PBE0 run on ScIn2GaN4 (space group P3m1) finished: calculated maximum gap around the Fermi energy = 2.721 eV, calculated E_LUMO − E_HOMO = 2.721 eV
PBEsol run on Al₂Ga₂P₃As (space group Pm), lead substitutional on gallium (Pb_Ga) (next to 2 As and 2 P), 25% Pb-doped, biaxial ε∥ = +3.6% in (100) (parent hex. {0001}) finished: lattice parameter a = 6.748 Å, b lattice parameter = 4.038 Å, unit cell dimension c = 6.986 Å, average of the 4 shortest interatomic distances from the doping site = 2.656 Å, volumetric strain based on volume per atom = 1.453 %
r2SCAN run on titanium dioxide(B), (001) slab, 18.8-Å-thick slab finished: valence band maximum below the vacuum level = 7.2 eV [experiment: TiO2 (P42/mnm): ionisation energy 7.36 eV (single crystal, (001) face, photoelectron spectroscopy)]
LDA run on vanadium tantalum selenide (VTaSe₄) (space group P-6m2), neutral missing selenium atom (Va_Se) (next to 3 V), -0.8% biaxial (0001) strain, 24-atom supercell, elemental reference states (remark: doubtful: it includes the strain energy of another functional's geometry) finished: formation enthalpy = 1.7 eV